## schuetteite (Hg3SO6) in P3_121, biaxially strained by -1.2% in the (0001) plane
PET-OMat-S+D3(BJ) (machine-learned potential) results
volume: 14.9 Å³/atom
experiment: unstrained Hg3SO6 (P31): volume = 14.37 Å³/atom (diffraction)

## orthorhombic VW3S8 in Pmm2, uniaxial strain ∥ [100]: +0.8%
GFN1-xTB (tight binding) results
volume: 16.6 Å³/atom

## hexagonal CoSb6Te2 in P-62m, P = 3 GPa
PBE results
density of states at the Fermi level: 0.634 states/eV per atom

## beta-Si3N4, initial structure: P63/m
HSE06@PBE results
calculated band gap: 5.72 eV
experiment: Si3N4 (amorphous): band gap = 5.0 eV (stoichiometric)